Computed values

compound	symmetry	case	method	result	expt.
CsK3H4	I4/mmm	at 4.5 GPa	HSE	calculated smallest direct gap 3.214 eV	-
CdSnPAs	I2$_1$2$_1$2$_1$	-	HSE12	calculated smallest direct gap 0.961 eV	-
AgSnGaF$_6$	P3	-	RS-DDH	calculated smallest direct gap 6.591 eV	-
TiMnCoSn	F-43m	+1.5% biaxial strain in the (001) plane	HISS	calculated smallest direct gap 1.774 eV; strain energy 7.950 meV per atom; average in-plane stress (σ$_{xx}$ + σ$_{yy}$)/2 (tensile > 0) 6.230 GPa	-
SiBiS$_3$	P-31m	-	r²SCAN+rVV10	calculated smallest direct gap 1.458 eV	-
Ge$_3$Si$_{11}$	R3m	+2.4% uniaxial strain along [1-100]	HSE	calculated smallest direct gap 1.640 eV; strain energy 6.119 meV per atom; uniaxial stress (+ tensile, − compressive) 3.952 GPa	-
KBiSe$_2$	R3m	at 1.5 GPa	TASK	calculated smallest direct gap 2.478 eV	KBiSe2 (alloy, Fm-3m) at ambient pressure: band gap = 0.84 eV (diffuse reflectance)
rhombohedral aluminium carbide	-	+2% uniaxial strain along [11-20]	HSE	calculated smallest direct gap 2.873 eV	-
HfSi5C6	R3	+3% biaxial strain in the (0001) plane	GW (G₀W₀@PBE)	calculated smallest direct gap 2.907 eV	-
gallium(III) nitride	-	-	DD-r²SCANH	calculated smallest direct gap 3.689 eV	band gap = 3.4 eV (wurtzite, optical)
SnSSe	I2$_1$2$_1$2$_1$	on the lattice of GeSSe	M06-2X	calculated smallest direct gap 4.906 eV	-
stannite-type CuMn$_2$InSe$_4$	-	-1.5% biaxial strain in the (001) plane	r²SCAN	calculated smallest direct gap 1.215 eV	-
Cu$_2$ZnGeTe$_2$Se$_2$	P1	-	B3LYP	calculated smallest direct gap 1.143 eV	-
Sr$_2$Al$_2$Si$_2$PN$_5$	P1	-	HSE	calculated smallest direct gap 3.821 eV	-
ordered Sc$_{0.5}$Ga$_{0.5}$N	Cm	+2% uniaxial strain along [010], other dimensions held	HSE	calculated smallest direct gap 2.854 eV; strain energy 4.290 meV per atom; uniaxial stress (+ tensile, − compressive) 5.414 GPa	-
ScTaO4	I-4m2	-2.25% uniaxial strain along [001]	DFT-LDA	calculated smallest direct gap 2.993 eV	-
AuCuInGaTe$_4$	I-4	-	HSE	calculated smallest direct gap 0.704 eV; orientationally averaged effective hole mass (harmonic average) 0.144 m_e	-
ordered Ga$_{0.4}$Al$_{0.6}$N	Imm2	at 15 GPa	HSE	calculated smallest direct gap 4.686 eV	Ga0.4Al0.6N (alloy, P63mc): band gap = 5.0 eV (film, 10 K, band-edge photoluminescence peak)
BaSnF6	Fm-3m	-	HSE	calculated smallest direct gap 8.181 eV	-
YSc$_2$InN$_4$	P4mm	+0.75% biaxial strain in the (001) plane	HSE	calculated smallest direct gap 1.464 eV	-
Cs$_3$AuBr$_2$	I4/mmm	-	DSH	calculated smallest direct gap 4.523 eV	-
Pb$_2$ZnI$_6$	P-31m	-	HSE06+D3	calculated smallest direct gap 3.161 eV	-
2H-tungsten diselenide	P6$_3$/mmc	+1.5% biaxial strain in the (0001) plane	mBEEF	calculated smallest direct gap 1.356 eV	unstrained WSe2 (2H, P63/mmc): smallest direct gap = 1.78 eV (single crystal, 117 K, A exciton series limit, n = 2 to 5, thickness above 200 nm, exciton absorption series)
LiBaInSb$_2$	I-4m2	-	B3PW91	calculated smallest direct gap 0.780 eV	-